First-principles data

formula  symmetry  functional  remark  ω$_{max}$(Γ) [cm⁻¹]  lab value
tetragonal barium molybdate  -  LAK  without LO-TO splitting  899  highest zone-centre phonon 892 cm⁻¹ (spontaneous Raman)
vacancy-ordered double perovskite cesium hexaiodostannate  -  PBEsol, harmonic, on the crystal relaxed again in that  without LO-TO splitting  158  -
SnZrS$_{3}$  Pnma, no. 62  HSE06+D3  without LO-TO splitting  356  highest zone-centre phonon 331.5 cm⁻¹ (single crystal, 5 K, Raman)
spinel zinc thiochromite  -  PET-OMat, harmonic, on a structure that the potential relaxed and DFT didn't  without LO-TO splitting  368  -